DFT results

Ba7Fe7F34 in C2/m, no. 12 by r2SCAN+U → calculated energy gap 1.07 eV
Be36Ge(CN2)35N2 in I-42m, no. 121 by HSE → calculated energy gap 4.41 eV
Cu8MgBe15Ga8Te32 in P-4, no. 81 by HSEsol → calculated energy gap 1.63 eV
Cu2CdSiTe4 in Pmn2_1, no. 31 by HSE → calculated energy gap 1.39 eV
Y4BCl5 in C2/m, no. 12 by r2SCAN+rVV10 → calculated energy gap 0.00 eV
Ba3Al2P4 in Pnma, no. 62 by HSE → calculated energy gap 2.00 eV
Cu2CdSnSeS3 in Cm by HSE → calculated energy gap 1.00 eV
Zn2SiSe4 in I-42m, no. 121 by G0W0 with spin-orbit coupling → calculated energy gap 3.61 eV
Li2ZnGeO4 in Pc, no. 7 by evGW0 → calculated energy gap 6.58 eV
La7BiTa8O8N16 in Fmm2 by HSE → calculated energy gap 2.19 eV
PbNd4Te3 in I4/mmm, no. 139 by r²SCAN (remark: 4f levels left out) → calculated energy gap 0.00 eV
CdSnSbP in Cc, no. 9 by HSE06+D3 → calculated energy gap 0.79 eV
In2SnSe4 in C2/m, no. 12 by HSE06 with spin-orbit coupling → calculated energy gap 0.12 eV
kotulskite (PdTe) in P6_3/mmc, no. 194 by r²SCAN → calculated energy gap 0.00 eV; vs measured: band gap = 0 eV (a metal, no gap)
BiHgO3 in R-3c, no. 167 by HSE06 with spin-orbit coupling → calculated energy gap 0.00 eV
ordered GaTe0.5S2.5 in P1, no. 1 by G0W0 with spin-orbit coupling → calculated energy gap 2.80 eV